Within HSE06+D3(BJ), H₂Cl₃ (space group Fdd2) (remark: doubtful: it relaxed to a cell whose proportions differ from the given one's by over 8%) is found to have an atomic volume of 19.1 Å3/atom.
Within PBEsol, CuSn (space group P2₁/m) is found to have a D(E) averaged from about 0.2 eV below to about 0.2 eV above E_F of 0.345 states/eV per atom and a mean magnitude of the group velocity on the Fermi surface of 10.41 10⁵ m/s.
Within r2SCAN+D3(BJ), 1T-TiS₂ is found to have an atomic volume of 19.1 Å3/atom. As measured, it has a volume of 18.96 Å³/atom (diffraction).
Within PBEsol, fluorite-type CoSi2 (space group Fm-3m) (-1% biaxial strain in the (001) plane) is found to have a D(E) averaged from about 0.2 eV below to about 0.2 eV above E_F of 0.341 states/eV per atom, a mean magnitude of the group velocity on the Fermi surface of 7.476 10⁵ m/s, a directionally averaged bare plasma frequency of 6.504 eV, an intraband plasma energy for polarisation parallel to the basal plane of 6.462 eV, a Drude plasma frequency for light polarized along c of 6.587 eV and a ⟨ρλ⟩ (orientational average) of 9.172 10⁻¹⁶ Ω m². Experimentally, unstrained CoSi2 (Fm-3m) has a plasma energy of 5.8 eV (optical).
Ga3P2As (space group I-4m2) (-2% biaxial strain in the (001) plane) was studied in r2SCAN (remark: without LO-TO splitting), where its highest-frequency Γ mode without LO–TO splitting equals 385 cm⁻¹.
Li₂ZnSnS₄ (space group I-42m) was studied in PET-OMAD-S (machine-learned potential), where its elastic stiffness c44 equals 20.64 GPa, its Poisson's ratio (Voigt–Reuss–Hill average) equals 0.315, its longitudinal wave speed c_L in a polycrystal equals 4.576 km/s, its transverse sound velocity v_t of the polycrystalline aggregate equals 2.380 km/s and its Debye temperature (elastic) equals 288.6 K.
Sc2S (space group P-3m1) was studied in HSE06, where its D(E) averaged from about 0.2 eV below to about 0.2 eV above E_F equals 0.817 states/eV per atom and its mean magnitude of the group velocity on the Fermi surface equals 2.821 10⁵ m/s.
Within PET-OMAD-S (machine-learned potential), CaS₃ (space group Aea2) (ε_biax = -0.75% in the (001) plane) is found to have an E_strain of 0.537 meV per atom and a mean in-plane stress (negative in compression) of -0.540 GPa.
Sr₂LaNbO₆ (space group R-3) (lattice fixed to that of Ba₂LaNbO₆) was studied in PBEsol, where its calculated band gap E_g equals 3.25 eV.
B₂GaAl₂N₅ (space group I-4m2) was studied in TM, where its direction-averaged hole mass m_h (harmonic mean) equals 0.716 mₑ.
Within r2SCAN, MnGa12 (space group Im-3) (remark: doubtful) is found to have a minimum optical phonon frequency ω_min at the Γ point (imaginary modes negative) of 54.14 cm⁻¹.
Within PBEsol+DMFT, FeTaO₄ (space group F222) is found to have a maximum PM-phase persistent d-shell moment of 4.705 μB and an instantaneous d-shell moment (maximum over sites) of 4.731 μB.
Within PBEsol, ilmenite-type NaMnCl₃ (ε_biax = +1.5% in the (11-20) plane) is found to have a maximum spin magnetic moment on a single atom of 4.445 μB, an E_strain of 1.359 meV per atom and a mean in-plane stress (negative in compression) of 0.629 GPa.
CaNi₂Ga (space group P6₃/mmc) was studied in HSE06, where its D(E) averaged from about 0.2 eV below to about 0.2 eV above E_F equals 0.399 states/eV per atom.
Within r2SCAN, Ir₅ZnAl₄ (space group P4/mmm) is found to have a calculated band gap E_g of 0.00 eV.
Within MN15, MgZn3O4 (space group P-43m) (-1.5% uniaxial strain along [001]) is found to have a calculated band gap E_g of 4.76 eV. In experiments on MgZn3O4 (alloy, P63mc), the band gap is 3.83 eV (film, optical absorption).